Simulation summary

NaCl-type gallium monotelluride, -3% [111] uniaxial strain | HISS+SOC (remark: without LO-TO splitting) | highest zone-center phonon frequency 73 cm-1; vs measured: unstrained GaTe (C2/m): highest zone-centre phonon 284 cm⁻¹ (Raman scattering)
SrMgLa2 (Fm-3m) | PBEsol (remark: without LO-TO splitting) | highest zone-center phonon frequency 165 cm-1
ZrPt$_{8}$ (I4/mmm) | GFN1-xTB (tight binding) (remark: without LO-TO splitting) | highest zone-center phonon frequency 146 cm-1
Rb$_{2}$Ca$_{2}$SbBi (P4mm), +3% [100] uniaxial strain | PBEsol (remark: without LO-TO splitting) | highest zone-center phonon frequency 191 cm-1
ZrSi$_{5}$C$_{4}$Ge$_{2}$ (P3m1) | PBEsol (remark: without LO-TO splitting) | highest zone-center phonon frequency 858 cm-1
BaAl$_{2}$PtSi (I4mm) | PET-OMAD-S (machine-learned potential) (remark: without LO-TO splitting) | highest zone-center phonon frequency 302 cm-1
TaVCrRu (P4mm) | PBEsol (remark: without LO-TO splitting) | highest zone-center phonon frequency 335 cm-1
Al$_{2}$NP (P3m1), (11$\bar{2}$0) biaxial strain, ε$_{∥}$ = +1.6%, ε$_{⊥}$ = 0 | GAM (remark: without LO-TO splitting) | highest zone-center phonon frequency 599 cm-1
CdMg$_{2}$Zn$_{2}$Se$_{5}$ (R3m) | SevenNet-l3i5 (machine-learned potential) (remark: without LO-TO splitting) | highest zone-center phonon frequency 296 cm-1
LiCuHfBr6 (R3), +1.5% shear strain between [1-100] and [0001] | rVV10 (remark: without LO-TO splitting) | highest zone-center phonon frequency 240 cm-1
Y2CuAu (Fm-3m) | PBEsol+U (remark: without LO-TO splitting) | highest zone-center phonon frequency 164 cm-1
Si$_{13}$C (I$\bar{4}$m2), at the lattice parameters of Ge$_{13}$C | PBEsol (remark: without LO-TO splitting) | highest zone-center phonon frequency 485 cm-1
rutile SnO2 (P42/mnm), +2.4% biaxial strain in the (110) plane | PBEsol (remark: without LO-TO splitting) | highest zone-center phonon frequency 700 cm-1; vs measured: unstrained SnO2 (P42/mnm): highest zone-centre phonon 781 cm⁻¹ (Raman)
MgAgZn$_{2}$ (P4/mmm), at the lattice parameters of MgPdZn$_{2}$ | HISS (remark: without LO-TO splitting) | highest zone-center phonon frequency 292 cm-1
CdZn2S2Se (I-4m2) | PBEsol (remark: without LO-TO splitting) | highest zone-center phonon frequency 307 cm-1
CdZn$_{2}$SSe$_{2}$ (Cm), +3% [100] uniaxial strain | r2SCAN (remark: without LO-TO splitting) | highest zone-center phonon frequency 286 cm-1